First-principles data

GGA-PBEsol gives hexagonal Sr3FeN3 in P63/m, hexagonal (on the lattice of Ba3FeN3) (remark: doubtful) a density of electronic states g(E) within roughly 0.4 eV on either side of the Fermi level of 0.260 states/eV per atom.

CHGNet 0.3.0 (machine-learned potential) gives orthorhombic Y3TaO7 in C2221, orthorhombic (+2% uniaxial strain along [010]) an E_strain of 3.088 meV per atom and a σ (uniaxial, tension positive) of 3.645 GPa.

LDA predicts that a free-standing 2D crystal of InBiPBr has an electron work function of 5.07 eV.

LDA gives tetragonal ordered Hf0.8Zr0.2N in I4/mmm, tetragonal (-1% biaxial strain in the (001) plane) a density of electronic states g(E) within roughly 0.2 eV on either side of the Fermi level of 0.291 states/eV per atom, an E_strain of 5.541 meV per atom and a ⟨σ_∥⟩ (tension positive) of -7.933 GPa.

MS2 gives orthorhombic HfSnSe4 in Imma, orthorhombic a density of electronic states g(E) within roughly 0.4 eV on either side of the Fermi level of 0.142 states/eV per atom.

Experimentally, ScAlO3 (perovskite, Pnma) has a density of 4.28 g/cm³. GGA-PBE gives ScAlO3 in I4/mcm a lattice parameter a of 5.158 Å, a lattice parameter c of 7.184 Å, a density ρ of 4.168 g/cm3 and an average nearest-neighbor distance of 1.921 Å.

GGA-PBEsol predicts that tetragonal ordered AlAs0.5Sb0.5 in P-4m2, tetragonal has a calculated lowest direct bandgap of 0.619 eV.

GGA-PBEsol gives tetragonal Mn2CoCuSb2 in P-4m2, tetragonal (+3% biaxial strain in the (100) plane, other dimensions held) a net magnetization of 1.33 μB/atom.

GGA-PBE predicts that hexagonal GdAgPb in P63/mmc, hexagonal has a lattice parameter a of 4.929 Å, a lattice parameter c of 7.286 Å, a density ρ of 10.23 g/cm3 and an average nearest-neighbor distance of 3.023 Å.

HSEsol predicts that cubic double perovskite ScPb2TaO6 has a calculated lowest direct bandgap of 3.554 eV.

r²SCAN gives tetragonal palladium(II) selenide in P42/m, tetragonal (-3.6% uniaxial strain along [110]) a density of electronic states g(E) within roughly 0.4 eV on either side of the Fermi level of 0.157 states/eV per atom.

PET-OMAD-S (machine-learned potential) gives PbMgSeTe in P3m1 (remark: without LO-TO splitting) a top zone-centre optical mode of 270 1/cm.

Measurements on Ag (phase not stated) find a density of 10.5 g/cm³ (293 K, cubic). GGA-PBEsol gives Ag in Im-3m a density ρ of 10.69 g/cm3, an average nearest-neighbor distance of 2.792 Å, a lattice parameter a of 3.224 Å and a minimum nearest-neighbour distance for Ag of 2.792 Å.

Experiment gives CoSi2 (Fm-3m) a volume of 12.87 Å³/atom (diffraction). PET-OMAD-S (machine-learned potential) gives fluorite-type CoSi2 in Fm-3m a mean atomic volume of 12.5 Å³/atom.

r²SCAN gives tetragonal Sr2LaCr3O8 in P4/mmm, tetragonal a calculated k-mesh bandgap (can be wider than the actual bandgap, values under 0.1 eV given as 0) of 0.00 eV.

Experiment gives unstrained BaTiO3 (Pm-3m) a band gap of 3.41 eV (thermal gap from high-temperature equilibrium conductivity (above 600 C), conductivity minimum vs PO2). GW (G₀W₀@PBE) predicts that cubic barium titanate (-2% uniaxial strain along [001]) has a calculated VBM–CBM gap of 3.07 eV.